Computed values

Within DFT-r2SCAN, the Nb-Co-Ir compound Nb4Co3Ir (I4/mmm, No. 139) is found to have a mass density of 10.64 g cm⁻³, an average distance from each atom to its closest neighbor of 2.707 angstrom, a lattice constant a of 5.587 angstrom, a c lattice constant of 7.406 angstrom, a mean Ir–neighbor distance (12 nearest neighbors) of 2.736 angstrom and a mean Co–neighbor distance (12 nearest neighbors) of 2.736 angstrom.

Within MS2, Al4NPAs2 (P-42m) (-1% biaxial strain in the (001) plane) is found to have an E_strain of 1.809 meV atom⁻¹ and an average in-plane stress (tensile positive) of -1.587 GPa.

Within DFT-HSE06, Al4BNPAs3 (Cm) is found to have a calculated bandgap of 0.5 eV.

tin platinum oxide (SnPt3O8) (C2/m, No. 12) was studied in DFT-PBEsol, where its CBM effective mass equals 1.48 mₑ.

Within LAK, HfSi5C4Ge2 (P3m1, No. 156) is found to have an E_f of 0.2 eV per atom.

sodium iridium selenide (NaIrSe2) (R-3m, No. 166) was studied in DFT-HSE06, where its E_f equals -0.8 eV per atom.

Within DFT-r2SCAN, tin silicide (Sn3Si2) (Imm2, No. 44) (+0.5% [010] uniaxial strain) is found to have a cell volume per atom of 29 Å³ per atom.

Li2GeSe3 (Imm2, No. 44) ((001) biaxial strain, ε = -1%) was studied in DFT-PBEsol, where its lowest q = 0 optical phonon frequency ν_opt (minus sign if imaginary) equals 36.08 cm^-1.

Within DFT-HSE06, Cd5STe2Se2 (P1) is found to have a calculated bandgap of 1.5 eV.

YCd2SbO6 (R3, No. 146) was studied in DFT-r2SCAN, where its E_f equals -2.1 eV per atom.

the Ru-Au-Al compound Ru2AuAl3 (Cmmm, No. 65) was studied in DFT-HSE06 (remark: doubtful: it includes the strain energy of another functional's geometry), where its E_f equals -0.8 eV per atom.

SrCaRh2Ge2 (P4mm) was studied in PET-OMat-S (machine-learned potential) (remark: without LO-TO splitting), where its top zone-centre optical mode equals 226 cm^-1.

the Mn-Ga compound MnGa4 (Im-3m, No. 229) (under 8 GPa pressure) was studied in LDA+SOC, where its magnetization M equals 0.0 μB/atom.

Within mBJ, RbInF2Cl2 (P4/mmm, No. 123) (using the CsInF2Cl2 cell parameters) is found to have a calculated bandgap of 5.6 eV.

Within PET-OMat-S (machine-learned potential), Cs2Rb2NaAg3S4 (Fmm2, No. 42) is found to have a Voigt–Reuss–Hill shear modulus of 11.45 GPa, a modulus of elasticity (Hill average) of 28.90 GPa, a Poisson's ratio (Voigt–Reuss–Hill average) of 0.262, a vL (polycrystal) of 2.822 km s⁻¹, an isotropic aggregate VS of 1.604 km s⁻¹ and a Debye temperature from elastic wave velocities of 174.1 K.

Within rVV10, Nb2TiSnS8 (P-1) (+3% uniaxial strain along [001]) is found to have a cell volume per atom of 22 Å³ per atom.

K4SiGeP4 (I222, No. 23) (-1% [001] uniaxial strain) was studied in DFT-r2SCAN, where its E_strain equals 0.388 meV atom⁻¹ and its applied uniaxial stress (σ > 0 for tension) equals -0.450 GPa.

Within DFT-HSE06, magnesium titanium carbide (MgTi2C) (R-3m, No. 166) is found to have an E_f of -0.6 eV per atom.

Within BEEF-vdW, the Mo-Co compound MoCo (P4/mmm, No. 123) (remark: without LO-TO splitting) is found to have a top zone-centre optical mode of 231 cm^-1.

AgPt (P4/nmm) (on the lattice of RuPt) was studied in SOGGA, where its density of electronic states g(E) within roughly 0.2 eV on either side of the Fermi level equals 0.784 states/eV per atom, its Fermi velocity averaged over the Fermi surface equals 4.510 10⁵ m/s, its intraband plasma frequency ωp (isotropic average) equals 6.607 eV, its intraband plasma frequency ωp (E ∥ ab) equals 7.348 eV, its ρ0λ averaged over transport directions equals 7.446 10⁻¹⁶ Ω m² and its resistivity–mean free path product in the basal plane equals 5.950 10⁻¹⁶ Ω m².

CaLuTeSe (R3m, No. 160) was studied in PET-OMat-S (machine-learned potential), where its bulk modulus equals 54 GPa.

Within rev-vdW-DF2, AuIn2SbTe2 (I-4m2, No. 119) (using the AgIn2SbTe2 cell parameters) (remark: without LO-TO splitting) is found to have a top zone-centre optical mode of 166 cm^-1.

strontium silver gallium silicide (SrAg2GaSi) (I4mm, No. 107) was studied in SevenNet-0 (machine-learned potential) (remark: without LO-TO splitting), where its top zone-centre optical mode equals 250 cm^-1.

NaLaSn2O6 (R3) was studied in DFT-PBEsol, where its lowest q = 0 optical phonon frequency ν_opt (minus sign if imaginary) equals 15.83 cm^-1, its direction-averaged optical dielectric constant equals 4.610, its orientationally averaged refractive index in the long-wavelength limit equals 2.147 and its birefringence (ne − no) equals -0.040.

Mg4ZnO5 (I4/mmm) (+1.2% biaxial strain in the (001) plane) was studied in DFT-r2SCAN, where its Tr(κL)/3 at 300 K equals 18.91 W/(m K), its κph(300 K) perpendicular to the c axis equals 20.50 W/(m K) and its κl,avg (300 K, no isotope scattering) equals 19.60 W/(m K).

magnesium nickel phosphide (MgNiP) (I4/mmm, No. 139) was studied in DFT-PBEsol, where its density of electronic states g(E) within roughly 0.2 eV on either side of the Fermi level equals 0.277 states/eV per atom, its Voigt–Reuss–Hill shear modulus equals 58.11 GPa, its modulus of elasticity (Hill average) equals 149.1 GPa, its elastic tensor component C11 equals 191.2 GPa, its elastic tensor component C12 equals 76.49 GPa and its elastic tensor component C13 equals 71.88 GPa.

Within DFT-PBEsol, the Mg-Hf-Ti compound MgHf2Ti (P4/mmm, No. 123) is found to have a cell volume per atom of 20 Å³ per atom.

scandium indium selenide (ScInSe2) (P63/mmc, No. 194) ((0001) biaxial strain, ε = +1%) was studied in r2SCAN+rVV10, where its cell volume per atom equals 25 Å³ per atom.

sodium lithium rhodium hydride (Na2LiRhH6) (P-3m1, No. 164) was studied in DFT-r2SCAN (remark: without LO-TO splitting), where its top zone-centre optical mode equals 1920 cm^-1.

Within r2SCAN+D3(BJ), Ba3SiO5 (I4/mcm, No. 140) is found to have a low-frequency dielectric constant of 21.

SrCa5P3At3 (Cm, No. 8) (under 4.5 GPa pressure) was studied in DFT-r2SCAN (remark: without LO-TO splitting), where its top zone-centre optical mode equals 300 cm^-1.

Within optB88-vdW, cubic Laves phase TaCr2 ((111) biaxial strain, ε = +2.25%) is found to have a cell volume per atom of 14 Å³ per atom. Experimentally, unstrained TaCr2 (P63/mmc) has a volume of 14.11 Å³/atom (diffraction).